hcp Y (P63/mmc) by PBE -> density of states within about 0.2 eV of the Fermi level 1.942 states/eV per atom, Drude plasma energy (mean over directions) 4.138 eV, Drude plasma energy (in the basal plane) 3.469 eV, Drude plasma energy (along c) 5.226 eV, resistivity times mean free path, ρλ (mean over directions) 9.874 10⁻¹⁶ Ω m², resistivity times mean free path, ρλ (in the basal plane) 14.13 10⁻¹⁶ Ω m²
trigonal CSi7 (P3m1, no. 156) by r2SCAN -> density of states within about 0.2 eV of the Fermi level 0.093 states/eV per atom
rock-salt SrS (Fm-3m) by r2SCAN+D3(BJ) -> volume 27.2 Å³/atom; vs measured: volume = 27.26 Å³/atom (diffraction)
tetragonal TiPdSi (P4/nmm, no. 129) by PBEsol -> bulk modulus 153 GPa
Janus SnSSe, +3% equibiaxial strain in (0001) by LDA (remark: without LO-TO splitting) -> top optical phonon 282 cm-1
zincblende BP, at 2 GPa by GFN1-xTB (tight binding) -> volume 11.8 Å³/atom; vs measured: BP (F-43m) at ambient pressure: volume = 11.68 Å³/atom (diffraction)
rocksalt HfC (Fm-3m, no. 225), at 12 GPa by PBEsol -> lattice constant a 4.539 Å, density 13.53 g/cm³, mean distance to the nearest neighbour 2.270 Å, shortest distance from C to its first shell of neighbours 2.270 Å, longest distance from C to its first shell of neighbours 2.270 Å, change in volume -4.223 %; vs measured: HfC (Fm-3m) at ambient pressure: a = 4.64 Å (powder, X-ray diffraction); HfC (cubic, Fm-3m) at ambient pressure: density = 12.7 g/cm³
perovskite KMgF3 (Pm-3m, no. 221), +1.6% equibiaxial strain in (001) by GW (G0W0@PBE) -> calculated smallest direct gap 11.53 eV
tetragonal TiSi3C4 (P-4m2, no. 115), -2% equibiaxial strain in (001) by PBEsol -> volume 10.7 Å³/atom
fcc Ti, (111)-plane biaxial strain: +1.6%, cell clamped out of plane by GFN1-xTB (tight binding) -> energy relative to the unstrained cell 12.88 meV/atom, mean in-plane stress, positive in tension 5.114 GPa
trigonal ordered In0.5Al0.5N (P3m1, no. 156), -0.8% equibiaxial strain in (0001) by HSE06@PBE -> calculated smallest direct gap 2.012 eV; vs measured: In0.5Al0.5N (alloy, wurtzite, P63mc): optical gap = 2.56 eV (film, sputtered on sapphire, degenerate n-type 10^20-10^21 cm-3, Burstein-Moss shifted)
In2AlN3 (P3m1) by PBEsol -> volume 13.7 Å³/atom
hexagonal CdS (P6_3/mmc, no. 194) by PBE -> energy of formation -0.48 eV/atom; vs measured: CdS (hexagonal, P63mc): formation enthalpy = -149.4 kJ/mol, or -0.7742 eV/atom (298 K)
B1 LiCl, +1.5% equibiaxial strain in (110) by PBE -> calculated smallest direct gap 6.259 eV; vs measured: unstrained LiCl (rock salt, Fm-3m): band gap = 9.4 eV (mostly low-temperature values)
cubic SrCl2, at 3 GPa by PBEsol (remark: without LO-TO splitting) -> top optical phonon 202 cm-1
Ti2HfC3 (I4/mmm), on the lattice of Ti2VC3 by PBEsol -> mean distance to the nearest neighbour 2.058 Å, mean distance from the Hf site to its 6 nearest neighbours 2.135 Å
tetragonal TiNbCN (P4/mmm, no. 123) by PBE -> energy of formation -1.13 eV/atom
tetragonal CuTaW2 (P4mm, no. 99) by SevenNet-0 (machine-learned potential) (remark: without LO-TO splitting) -> top optical phonon 174 cm-1
Al2GaN3 (I4/mmm) by PET-OMAD-S (machine-learned potential) (remark: without LO-TO splitting) -> top optical phonon 716 cm-1
rhombohedral AlH3 (R-3c, no. 167), +2% equibiaxial strain in (10-10) by GW (G0W0@PBE) -> calculated band gap 4.30 eV; vs measured: unstrained AlH3 (R-3c): optical gap = 3.72 eV (powder, UV-vis diffuse reflectance absorption edge)
hexagonal Li3As (P6_3/mmc, no. 194), [0001] axis strained uniaxially by +3% by RPBE -> energy relative to the unstrained cell 3.679 meV/atom, uniaxial stress, positive in tension 2.172 GPa
SiGe (P-6m2), +3.6% biaxial strain in the (0001) plane by r2SCAN -> energy relative to the unstrained cell 33.93 meV/atom, mean in-plane stress, positive in tension 6.719 GPa
rocksalt PbTe (Fm-3m, no. 225) by LDA -> shear modulus (Hill average) 29.34 GPa, Young's modulus (Hill average) 73.37 GPa, elastic constant C11 137.8 GPa, elastic constant C12 4.55 GPa, elastic constant C44 15.69 GPa, Poisson's ratio (Hill average) 0.250; vs measured: shear modulus = 22 GPa (cubic, polycrystal, 293 K, isotropic average from single-crystal data), Young's modulus = 54.1 GPa (300 K, ultrasonic pulse-echo), C11 = 108 GPa (NaCl structure, single crystal, 298 K, ultrasonic), C12 = 7.64 GPa (altaite, 298 K), C44 = 13.43 GPa (rock salt, 300 K), Poisson's ratio = 0.27 (cubic, polycrystal, 293 K, isotropic average from single-crystal data)
cubic ordered Mg0.75Zn0.25O (Pm-3m, no. 221) by PET-MAD-S 1.6 (machine-learned potential) -> volume 9.4 Å³/atom